First-principles data

At the HSE06+D3(BJ) level, C<sub>6</sub>H<sub>10</sub>N<sub>2</sub>O<sub>4</sub> (Ibam, no. 72) (pressure: 1.5 GPa) shows a calculated direct band gap of 2.457 eV.
At the GW (G0W0@PBE) level, HfGeO<sub>4</sub> (Cmmm, no. 65) shows a calculated direct band gap of 3.291 eV.
At the DFT (PBEsol) level, Fe<sub>3</sub>Ge (Pm-3m, no. 221) ((001) biaxial strain, ε = +3%) shows a net magnetic moment μ of 1.56 μB per atom. As measured, unstrained Fe3Ge (cubic, Pm-3m) has a saturation moment per atom of 1.65 μB.
According to MACE-MPA-0 (machine-learned potential), PtAgCu<sub>2</sub> (P2/m, no. 10) (remark: without LO-TO splitting) has a highest optical phonon frequency at Γ of 218 cm-1.
According to DFT (LDA), LaZrPt<sub>2</sub>Ge<sub>2</sub> (P-3m1, no. 164) (remark: doubtful: it includes the strain energy of another functional's geometry) has a formation energy of -1.04 eV atom⁻¹.
At the DFT (r2SCAN) level, AcLaTl<sub>2</sub>Te<sub>3</sub>Se (Pm, no. 6) shows a cell volume per atom of 38.2 Å3/atom.
According to AM05, Ge2SiC (R3m) (remark: doubtful: it includes the strain energy of another functional's geometry) has a formation energy of 0.44 eV atom⁻¹.
According to DFT (PBEsol), AgNiF<sub>4</sub> (P2<sub>1</sub>/c, no. 14) (moments aligned ↑↑↓↓) has a mean nearest-neighbour distance of 1.953 Å.
At the DFT (PBEsol) level, Fe<sub>2</sub>Sb<sub>3</sub> (R-3c, no. 167) shows a formation energy of -0.06 eV atom⁻¹.
According to hybrid DFT (HSE06), CuSnCl3 (Pm) has a calculated E<sub>gap</sub> of 3.35 eV.
According to DFT (r2SCAN), In<sub>4</sub>Al<sub>2</sub>Sb<sub>3</sub>As<sub>3</sub> (P-4m2, no. 115) ((001) biaxial strain, ε = +1.2%) has a unit-cell parameter a of 4.433 Å, a unit cell dimension c of 18.38 Å, a ρ<sub>calc</sub> of 5.072 g/cm3, a mean nearest-neighbour distance of 2.656 Å, a d<sub>min</sub>(Sb–first shell) of 2.673 Å and a maximum first-shell Sb–neighbour separation r<sub>max</sub> of 2.803 Å.
At the DFT (r2SCAN) level, Hg<sub>3</sub>PbTe<sub>4</sub> (Pm-3m, no. 221) shows a density of states N(E) averaged over approximately E<sub>F</sub> ± 0.2 eV of 0.506 states/eV per atom.
At the AM05 level, Ru<sub>3</sub>Ni (P4/mmm, no. 123) shows a density of states N(E) averaged over approximately E<sub>F</sub> ± 0.2 eV of 1.345 states/eV per atom and an average band velocity magnitude at E<sub>F</sub> of 3.836 10⁵ m/s.
According to PBEsol+D3(BJ), 2H-SiC (P63mc) (started as wurtzite) has a formation energy of -0.31 eV atom⁻¹. Measurements on SiC (phase not stated) find a formation enthalpy of -15 kcal/mol (298 K).
At the DFT (PBEsol) level, Ta<sub>2</sub>Ni<sub>3</sub> (P4/nmm, no. 129) ((001) biaxial strain, ε = -1%) shows a calculated E<sub>gap</sub> of 0.00 eV.
At the r2SCAN-L level, Zr<sub>2</sub>VAl<sub>3</sub> (R-3m, no. 166) (alternating spin-up and spin-down (0001) planes) shows a density of states N(E) averaged over approximately E<sub>F</sub> ± 0.4 eV of 0.605 states/eV per atom and a maximum local spin moment of 1.738 Bohr magnetons.
According to hybrid DFT (HSE06), SrScPt<sub>2</sub>Ga<sub>2</sub> (P-3m1, no. 164) has a cell volume per atom of 20.8 Å3/atom.
At the DFT (PBEsol) level, Zr<sub>2</sub>Mo<sub>3</sub>Ni (R-3m, no. 166) shows a formation energy of -0.15 eV atom⁻¹.
According to SG4, Pd2PtCd2Se8 (C2/m) has a density of states N(E) averaged over approximately E<sub>F</sub> ± 0.4 eV of 0.339 states/eV per atom.
At the DFT (LDA) level, Ga<sub>2</sub>Bi<sub>2</sub>Se<sub>5</sub> (P-3m1, no. 164) (remark: doubtful: it includes the strain energy of another functional's geometry) shows a formation energy of -0.35 eV atom⁻¹.
According to SevenNet-l3i5 (machine-learned potential), Ti<sub>2</sub>FeCo<sub>2</sub> (Immm, no. 71) (uniaxial [001] strain of -2%) has a strain energy per atom of 2.686 meV atom⁻¹ and a σ<sub>uniaxial</sub> (tensile > 0) of -3.127 GPa.
At the DFT (PBEsol) level, CuCN<sub>2</sub> (P6<sub>3</sub>/mmc, no. 194) shows a cell volume per atom of 9.9 Å3/atom. Experiment gives CuCN2 (Cmcm) a volume of 10.86 Å³/atom (diffraction).
According to optB88-vdW, C<sub>5</sub>H<sub>8</sub>Te<sub>3</sub> (C2/c, no. 15) has a harmonic mean of the directional hole effective masses of 1.419 mₑ.
According to DFT (r2SCAN), PbCdSeTe (P-4m2, no. 115) has an electron band mass of 0.29 mₑ.